Volume: calculated and measured

C6H8Cl2N2Pt (P2/c). Calculations give 11.19 Å³/atom with r2SCAN+rVV10 and 11.34 Å³/atom with rVV10. Measurements give 11.66 Å³/atom (296 K, diffraction).

HfGeS (P4/nmm). Calculations give 17.29 Å³/atom with hybrid DFT (HSE06), 16.92 Å³/atom with DFT (PBEsol), 17.61 Å³/atom with DFT (PBE), 17.37 Å³/atom with DFT (r2SCAN) and 17.09 Å³/atom with revTPSS. In the lab it is 17.25 Å³/atom (diffraction).

HgC3NH4Br2 (P-1). Calculations give 15.2 Å³/atom with HSE06+D3(BJ), 15.19 Å³/atom with PET-MAD-S 1.6+D3(BJ) (machine-learned potential), 15.28 Å³/atom with rVV10, 14.89 Å³/atom with r2SCAN+rVV10 and 15.24 Å³/atom with r2SCAN+D3(BJ). In the lab it is 15.39 Å³/atom (100 K, diffraction).

C14H6AgN7O3 (Cm). Calculations give 11.72 Å³/atom with r2SCAN+rVV10. Experiment gives 12.34 Å³/atom (160 K, diffraction).

Dy2AuAl6Si4 (R-3m). Calculations give 19.47 Å³/atom with DFT (r2SCAN) and 19.76 Å³/atom with DFT (PBE). Experiment gives 19.61 Å³/atom (293 K, diffraction).

LiEu2IrO6 (P21/c). Calculations give 12.11 Å³/atom with DFT (PBE) and 11.77 Å³/atom with DFT (r2SCAN). Measurements give 11.73 Å³/atom (diffraction).

YMg2 (P63/mmc). Calculations give 26.01 Å³/atom with DFT (PBE), 24.34 Å³/atom with DFT (LDA) and 26.44 Å³/atom with MACE-MPA-0 (machine-learned potential). In the lab it is 25.65 Å³/atom (diffraction) and 25.47 Å³/atom (diffraction).

Tb3Cu4Ge4 (Immm). Calculations give 17.53 Å³/atom with DFT (r2SCAN). Measurements give 17.64 Å³/atom (diffraction).

monoclinic RbH2PO4 (P21/c). Calculations give 14.18 Å³/atom with DFT (PBE), 13.31 Å³/atom with DFT (r2SCAN) and 14.2 Å³/atom with MACE-MPA-0 (machine-learned potential). Measurements give 13.69 Å³/atom (diffraction).

CsPrZnTe3 (Cmcm). Calculations give 35.51 Å³/atom with HSE06+D3, 37.51 Å³/atom with r2SCAN+rVV10 and 38.98 Å³/atom with DFT (r2SCAN). Measurements give 37.15 Å³/atom (153 K, diffraction).

rhombohedral C60 polymer (C). Calculations give 9.84 Å³/atom with HSE06+D3 and 9.87 Å³/atom with r2SCAN+rVV10. Experiment gives 9.95 Å³/atom (diffraction).

Tb2O2Te (I4/mmm). Calculations give 19.13 Å³/atom with r2SCAN+rVV10, 19.67 Å³/atom with DFT (PBE), 19.65 Å³/atom with SevenNet-l3i5 (machine-learned potential), 19.34 Å³/atom with DFT (r2SCAN) and 18.68 Å³/atom with DFT (PBEsol). In the lab it is 19.32 Å³/atom (diffraction).